Simulation summary

Calculations on CdInPS [P3m1] (temperature: 300) with Boltzmann equation in r²SCAN yield a Tr(κ_L)/3 (r2SCAN, T = 300 K) of 19.8 W m-1 K-1, a lowest principal lattice thermal conductivity at 300 K from the phonon Boltzmann equation with r2SCAN force constants of 19.22 W m-1 K-1, a lattice thermal conductivity anisotropy ratio κ_max/κ_min at 300 K (BTE, r2SCAN) of 1.05, a r2SCAN BTE mode-averaged phonon linewidth normalized by frequency at 300 K of 0.60 % and a Wigner coherence term as a fraction of the total lattice thermal conductivity at 300 K (r2SCAN, Boltzmann transport) of 0.12 %.
Calculations on WSeS (tungsten sulfoselenide) [P-3m1, No. 164] with r²SCAN+D4 yield a crystal density of 8.37 g/cm³ and a decomposition energy ΔE_d (compound minus competing phases) of 11 meV atom⁻¹.
With DD-r²SCANH with spin-orbit coupling, we obtain for Cs3PO4 [Pnma] a bandgap difference (lowest direct − fundamental, DD-r2SCANH) of 0.00 eV.
Calculations on LuBO3 (lutetium borate) [P-62c, No. 190] (gap: HSE06, wavelength: 589, thickness: 500) with r²SCAN with independent particles and HSE06's gap, at 589 nm yield a refractive index at 589 nm (for photon energies below the direct gap) of 1.75 and a refractive-index anisotropy Δn at 589 nm (when below the direct energy gap) of 0.014.
Calculations on Sc2SnN [P63/mmc, No. 194] with GGA-PBEsol yield an electrical resistivity at 300 K of 13.8 micro-ohm cm.
Calculations on Ir2Pt [Pnma, No. 62] with time-dependent r²SCAN yield an energy of the dominant peak in the electron energy-loss spectrum from time-dependent DFT of 34.1 eV.
With r²SCAN, we obtain for WPt2 [Immm] a crystal density of 20.95 g/cm³, a decomposition energy ΔE_d (compound minus competing phases) of -75 meV atom⁻¹, an atomisation energy per atom of 6.79 eV/atom and a density of states at the Fermi level of 0.55 per eV per atom.
Calculations on V4N3 [I4/mmm, No. 139] with r²SCAN yield a formation enthalpy of -1.15 eV/atom.
Calculations on BeMn(BO3)2 [R-3, No. 148] with r²SCAN+U yield a rigidity modulus of 107 GPa and a Young's modulus (Y) of 272 GPa.
With r²SCAN+rVV10, we obtain for Rb2MgI4 [P21/m, No. 11] a magnetic moment of 0.00 μB per atom.
Calculations on FeTe (iron(II) telluride) [Cmme, No. 67] with r²SCAN yield a crystal density of 5.70 g/cm³, a decomposition energy ΔE_d (compound minus competing phases) of -86 meV atom⁻¹ and an atomisation energy per atom of 3.60 eV/atom. In the lab, FeTe (P4/nmm) shows a density of 6.8 g/cm³ and a cohesive energy of 650 kJ/mol (heats of formation).
Calculations on BiO2 (bismuth dioxide) [C2/c, No. 15] (temperature: 300, grain: 50) with Boltzmann equation in PET-MAD, on a structure that the potential relaxed and DFT didn't yield an orientationally averaged lattice thermal conductivity κ_lat with grain-boundary scattering (d = 50 nm, T = 300 K, ML potential, BTE) of 2.88 W m-1 K-1.
With HSE, we obtain for GaVO3 [P-1, No. 2] (temperature: 300) (remark: without scattering by spins) a HSE06 BTE lattice thermal conductivity κ_L in the best-conducting direction at 300 K of 40.22 W m-1 K-1, a Tr(κ_L)/3 of the isotope-pure crystal at 300 K from the phonon Boltzmann equation with HSE06 of 26.50 W m-1 K-1, a phonon thermal conductivity along a at 300 K from the BTE with HSE06 force constants of 40.20 W m-1 K-1, a κ_lat along the b axis at 300 K from the phonon Boltzmann equation in HSE06 of 19.99 W m-1 K-1 and a c-axis κ_l at T = 300 K obtained by solving the BTE at the HSE06 level of 19.82 W m-1 K-1.
With r²SCAN, we obtain for Sr3MoO6 [P21/c, No. 14] a formation enthalpy of -2.87 eV/atom.
Calculations on In3S4 [Fd-3m, No. 227] with r²SCAN+rVV10 yield a mean atomic volume of 23.8 Å^3/atom. Experiment gives it a volume of 22.02 Å³/atom (diffraction).
With r²SCAN, we obtain for CaRe2O8 (calcium perrhenate) [P-3, No. 147] a mean atomic volume of 16.5 Å^3/atom.
Calculations on Cs4TlPb2BiO6 [P21, No. 4] with HSE yield a theoretical energy gap of 2.40 eV.
Calculations on LaNbO4 (lanthanum niobate) [Cmc21, No. 36] with r²SCAN yield a crystal density of 5.98 g/cm³, a decomposition energy ΔE_d (compound minus competing phases) of 33 meV atom⁻¹ and an atomisation energy per atom of 7.01 eV/atom. Experiment gives LaNbO4 (monoclinic, C2/c) a density of 5.906 g/cm³ (powder, X-ray density, XRD unit cell).
Calculations on GaCrF6 [R32] with r²SCAN+U yield a K_0 of 43 GPa.
With HSE06 with spin-orbit coupling where it matters, over all directions, we obtain for Ca2HfSnN4 [R-3m, No. 166] a CBM effective mass of 0.49 m_e.
Calculations on Al2GeTe [I-42d, No. 122] (temperature: 300) with Boltzmann equation in r²SCAN+rVV10 yield a direction-averaged lattice thermal conductivity κ_L at 300 K from dispersion-corrected r2SCAN of 22.8 W m-1 K-1, a lowest principal lattice thermal conductivity at 300 K from the phonon Boltzmann equation with r2SCAN force constants of 21.48 W m-1 K-1, a lattice thermal conductivity anisotropy ratio κ_max/κ_min at 300 K (BTE, r2SCAN) of 1.09, a r2SCAN BTE mode-averaged phonon linewidth normalized by frequency at 300 K of 0.73 % and a Wigner coherence term as a fraction of the total lattice thermal conductivity at 300 K (r2SCAN, Boltzmann transport) of 0.65 %.
Calculations on Bi3Te2S2 [C2/m, No. 12] with r²SCAN+rVV10, for the best-conducting or the mean polarisation (remark: above a zero of ε1 at 1.13 eV that is too damped to count) yield a ħω_p of the lowest plasmon (most conductive polarisation or polarisation average) of 15.91 eV.
With PBEsol, with the gap widened to HSE06's, we obtain for In2GaAlP4 [I-42m, No. 121] (carriers: electrons) an ε_∞ (scissor-corrected to the HSE06 gap) of 8.7 and an ε_static (E_g widened to the HSE06 value) of 11.3.
With r²SCAN, we obtain for Ba3Pd2S [Pmmn, No. 59] a formation enthalpy of -1.17 eV/atom.